Calculated properties

formula & space group & case & functional & calculated smallest direct gap [eV] & expt. \\
\hline
orthorhombic MgGeSb2 & Pna21, No. 33 & - & r2SCANh & 1.249 & - \\
bismuth(III) sulfide (Bi2S3) & - & 2D sheet & HSEsol & 2.218 & - \\
orthorhombic boron nitride (BN) & Fmm2, No. 42 & - & HSE & 5.900 & BN (hexagonal (layered), P63/mmc): smallest direct gap = 6.42 eV (film, 300 K, photocurrent excitation spectroscopy) \\
trigonal titania (TiO2) & P3221, No. 154 & - & HSE & 5.085 & TiO2 (anatase, I41/amd): smallest direct gap = 3.5 eV \\
cotunnite-type magnesium hydride & - & - & LDA & 3.067 & - \\
tetragonal ordered W0.75Mo0.25O3 & P4, No. 75 & - & r2SCAN+rVV10 & 1.208 & - \\
tetragonal aluminium niobate (AlNbO4) & P-4m2, No. 115 & at 12 gigapascals & HSE & 3.825 & - \\
Sc2InGaO6 & P-3m1 & +3% uniaxial strain along [11-20] & HSE & 3.507 & - \\